Calculated properties

Compound; Symmetry; Case; Method; Volume [Å³ per atom]; experiment
Mg₅OSe₄; Immm; -; HSE06; 18.0; -
NbS; P-6m2; -; HSE06; 15.2; volume = 15.55 Å³/atom (diffraction)
GaZnScO₄; R3m; -; PET-OMAD-S+D3(BJ) (machine-learned potential); 11.1; -
Hg₂Cd₄SeTe₅; Cm; -; HSE06; 34.3; -
Ca₂AsN₃; Cmc2₁; -; PBEsol; 15.0; -
C₁₈H₄Cl₄P₄S₄; P1̄; -; r2SCAN+D3(BJ); 15.2; -
B-Ta2O5; C2/c; +0.75% uniaxial strain along [100]; HSE06; 12.1; unstrained Ta2O5 (Pmmm): volume = 12.73 Å³/atom (diffraction)
rock-salt KS; -; -; optB88-vdW; 32.5; -
RhSc₂Mg; P4/mmm; -; MACE-MPA-0 (machine-learned potential); 20.0; -
Ga₂Ir₂Ca; P4/mbm; -; rMS-RPBEl; 16.3; -
2H delafossite AlCuO₂; -; -; r²SCAN; 9.9; volume = 9.99 Å³/atom (diffraction)
Na2CdCl4; C2/m; -; PBEsol+D3(BJ); 21.7; -
InCs₂Br₅; P4/mmm; -; PBEsol; 39.8; -
C20H20S2; P-1; at 2 GPa; PET-MAD-S 1.6+D3(BJ) (machine-learned potential); 8.3; C20H20S2 (P-1) at ambient pressure: volume = 10.03 Å³/atom (300 K, diffraction)
MoNb₃N₄; P6̄m2; +0.5% (0001) biaxial strain; CHGNet 0.3.0 (machine-learned potential); 10.7; -
NiCr₃; Pm3̄n; -; PET-OMat-S (machine-learned potential); 11.3; -
Sn₂GeTeSe₃; P1; P1 configuration, 46% heteroatomic pairs; PBEsol; 26.6; -
MnCo2Pb; Fm-3m; +1.5% uniaxial strain along [001]; r²SCAN; 14.1; -
ordered In₀.₆Sc₀.₄N; C2/m; uniaxial strain ∥ [001]: +2%; PBEsol; 12.2; -
Fe₃RuTi₄; I4/mmm; -1.5% (001) biaxial strain; r²SCAN; 12.9; -
Ti2Ni4InGa; P4/mmm; -; MS1; 13.4; -
Ni₄RuCo₃Si₄; P1̄; -; MACE-MPA-0 (machine-learned potential); 11.2; -
Mg₃S₂Te; P3̄m1; -; optB88-vdW; 21.0; -
FeRb₂F₅; P4/mmm; -; r²SCAN; 18.9; FeRb2F5 (Pnma): volume = 16.48 Å³/atom (diffraction)
IrLa₄SeS₂; P2/m; uniaxial strain ∥ [001]: +2.4%; PBEsol; 26.0; -
tetragonal BiOBr; P4/nmm; -; rev-vdW-DF2; 21.2; volume = 20.64 Å³/atom (diffraction)
YPt2NiGa4; R-3m; -; SevenNet-l3i5 (machine-learned potential); 16.3; -
Al₃CoTi₄; Cm; +1% (001) biaxial strain; PBEsol; 15.2; -
MoCrCaO₆; Cm; -; MACE-MPA-0 (machine-learned potential); 16.1; -
Zn₂Au₂Pd; R3̄m; -; r²SCAN; 15.5; -
NbNaO₃; Pm3̄m; pressure: 8 GPa; AFQMC; 11.8; NbNaO3 (Pm-3m) at ambient pressure: volume = 12.24 Å³/atom (diffraction)
AlIn₃N₃As; Pm; +1.2% (100) biaxial strain; PBEsol; 17.1; -